Rb2Sn2O3 (space group R-3m, No. 166)
functional: r2SCAN+rVV10
average volume per atom: 22.7 Å³ per atom
measured: volume = 23.07 Å³/atom (diffraction)

Mg4In2Ga5 (space group P2/m, No. 10)
functional: r²SCAN
average volume per atom: 19.9 Å³ per atom

Mn3AlC (space group Pm-3m, No. 221)
functional: r²SCAN
average volume per atom: 12.4 Å³ per atom

FeGaGe (space group Fddd)
functional: r²SCAN
average volume per atom: 14.6 Å³ per atom

ordered Sn0.5Ge0.5O2 (space group P-421m, No. 113)
functional: r²SCAN
average volume per atom: 10.7 Å³ per atom

Ti4In2C (space group I41/amd, No. 141)
functional: r²SCAN
average volume per atom: 16.3 Å³ per atom

Na2BO2(OH) (space group Pnma, No. 62)
functional: r²SCAN
average volume per atom: 10.4 Å³ per atom
measured: volume = 10.67 Å³/atom (diffraction)

MgHgO2 (space group R-3m)
functional: r²SCAN
average volume per atom: 13.3 Å³ per atom

Bi6TeO12 (space group R-3, No. 148)
functional: r²SCAN
average volume per atom: 15.7 Å³ per atom

GdZnGaGe2 (space group P3m1, No. 156)
functional: r²SCAN
average volume per atom: 20.8 Å³ per atom

ThNi2H6 (space group P-62m)
functional: r²SCAN
average volume per atom: 8.0 Å³ per atom

MnAsO3 (space group Pnma, No. 62)
functional: r2SCAN+U
average volume per atom: 13.6 Å³ per atom

NiAs-type TiAs (space group P63/mmc, No. 194)
functional: r2SCAN+rVV10
average volume per atom: 17.5 Å³ per atom

BaY2O2 (space group I4/mmm, No. 139)
functional: r²SCAN
average volume per atom: 29.2 Å³ per atom

Mn3Sb (space group P63/mmc, No. 194)
functional: r²SCAN
average volume per atom: 16.5 Å³ per atom

cubic ZnS
functional: r2SCAN+rVV10
average volume per atom: 19.4 Å³ per atom
measured: volume = 19.78 Å³/atom (diffraction)

Al2Si2O7 (space group C2/c)
functional: r²SCAN
average volume per atom: 10.5 Å³ per atom

Fe4O5 (space group Cmcm)
functional: PBE0
average volume per atom: 9.9 Å³ per atom
measured: volume = 9.94 Å³/atom (diffraction)

Sc2MgO (space group R-3m)
functional: r²SCAN
average volume per atom: 17.2 Å³ per atom

Na3AsS4 (space group I-43m)
functional: r²SCAN
average volume per atom: 21.9 Å³ per atom

TbZn (space group Pm-3m)
functional: GGA-PBEsol
average volume per atom: 21.7 Å³ per atom
measured: volume = 22.58 Å³/atom (diffraction)

Ca2Cu2O5 (space group Pna21, No. 33)
functional: r2SCAN+U+rVV10
average volume per atom: 12.6 Å³ per atom

ZrMn4Si2 (space group P42/mnm, No. 136)
functional: r²SCAN
average volume per atom: 14.2 Å³ per atom

CdBe2Se3 (space group Fdd2, No. 43)
functional: r²SCAN
average volume per atom: 20.5 Å³ per atom